Calculated properties

## F₂Mg₃O₁₂Ta₄ in P2₁/c, monoclinic, (001) facet
r2SCAN results
γ_surf: 1.05 J m⁻²

## Ba₂O₅Sc₂ in Ima2, orthorhombic
PBE0 results
ΔEf: -3.27 eV/atom

## O₈TlV₃ in P2₁/m, monoclinic
r2SCAN, with faces that a learned potential relaxed and DFT didn't results
energy of formation of a 5 nm nanocrystal based on surface slabs optimised with an ML potential instead of DFT: -2.288 eV/atom

## CaCu5-type Cu₅Sr
r2SCAN results
density: 7.16 g/cm3
energy above the convex hull of competing phases: 0 meV per atom
cohesive energy per atom: 3.59 eV/atom
Fermi-level density of states: 0.47 per eV per atom

## Ag₂HgS₂Se₂Si in C2, monoclinic
the study of doping limits (r2SCAN, against HSE06's band edges) results
n-type Fermi-level pinning position below the conduction band edge: 0.41 eV
VBM-referenced Fermi energy at the hole-doping limit: 0.23 eV

## As₈Sn₂Sr₄Th₃ in R3̄m, rhombohedral
HSE06 results
calculated band gap: 0.06 eV

## Cl₂F₄HfSn in Cm, monoclinic
optB86b-vdW results
energy of exfoliation: 37.9 meV Å⁻²

## Ca₁₈K₂Na₄O₂₁ in P3̄m1, trigonal
HSE06 results
calculated band gap: 0.00 eV

## BeCo₂SiY₂ in C2/m, monoclinic, (011) facet
r2SCAN results
γ_surf: 1.39 J m⁻²

## half-Heusler HfRhAs in F-43m, (100) surface
r2SCAN results
γ_surf: 1.89 J m⁻²

## Al₂LiNi in P6₃/mmc, hexagonal, (101̄0) facet, non-spin-polarized
r2SCAN results
γ_surf: 1.12 J m⁻²

## AgTiRuO6 in Cmmm, (131) surface
r2SCAN results
vacuum work function: 6.40 eV

## NaHf2N3 in P-3m1
PBEsol results
density: 9.39 g/cm3
energy above the convex hull of competing phases: -98 meV per atom

## Bi₁₅La₃₂RuSb₁₆ in Pm3̄m, cubic
r2SCAN+rVV10 results
shear modulus: 31 GPa
Young's modulus: 78 GPa

## Nb9Rh26Pd9 in Cm
r2SCAN results
density: 11.58 g/cm3
energy above the convex hull of competing phases: 30 meV per atom
cohesive energy per atom: 5.82 eV/atom
Fermi-level density of states: 0.68 per eV per atom

## Ti5Mo3 in Pmm2
r2SCAN results
magnetic moment per atom: 0.00 Bohr magnetons per atom

## N₄₀Y₁₇Zr₂₀ in R3m, rhombohedral
PBEsol results
mean atomic volume: 13.3 Å3/atom

## AsRbTe₂Y₂ in P6₃/mmc, hexagonal
r2SCAN+rVV10 results
density: 5.13 g/cm3
energy above the convex hull of competing phases: 37 meV per atom
cohesive energy per atom: 4.61 eV/atom

## C₃Ta₂ in I4̄3d, cubic
r2SCAN results
magnetic moment per atom: 0.00 Bohr magnetons per atom

## Ga₁₁Li₅S₃Sb₆Se₉Si in P1, triclinic
r2SCAN+rVV10 results
shear modulus: 24 GPa
Young's modulus: 61 GPa

## Ca2NiAu in Amm2
r2SCAN results
ΔEf: -0.44 eV/atom

## Ba₂O₁₈Ru₇ in P1̄, triclinic
HSE06 results
calculated band gap: 1.14 eV

## CaGa4O7 in C2/c
HSE06 results
HSE06 minimum same-k energy spacing from the lowest conduction band to the next near the conduction band minimum (up to 5 eV): 2.84 eV

## Bi₂Co₂ScV in I4̄2d, tetragonal
r2SCAN results
density: 9.59 g/cm3
energy above the convex hull of competing phases: 181 meV per atom
cohesive energy per atom: 3.94 eV/atom

## BiBrCdO₂ in Amm2, orthorhombic
r2SCAN+D4 results
K0: 57 GPa

## AlBO₃ (aluminum orthoborate) in C2/c, monoclinic
HSE06 results
calculated lowest direct bandgap: 8.90 eV

## InTa3S6 in R32
r2SCAN+rVV10 results
mean atomic volume: 22.1 Å3/atom

## Ga₃Na₃Se₈Si in P4/nbm, tetragonal
HSE06 results
calculated band gap: 2.62 eV

## Cu₂O₅Ru in I4mm, tetragonal
r2SCAN+U+rVV10 results
K0: 41 GPa

## ordered W₀.₇₅Mo₀.₂₅S₂ in P6̄m2, hexagonal
DD-r2SCANH with spin-orbit coupling results
calculated band gap: 1.30 eV
measured: W0.75Mo0.25S2 (alloy, P63/mmc): band gap 2.27 eV (1 layer, 300 K, scanning tunnelling spectroscopy)

## HfN₃Ti₂ in Cmcm, orthorhombic
r2SCAN results
K0: 278 GPa

## Al₇Cu₇Mg₁₆Se₃₂Tl₂ in Amm2, orthorhombic
r2SCANh results
ΔEf: -1.10 eV/atom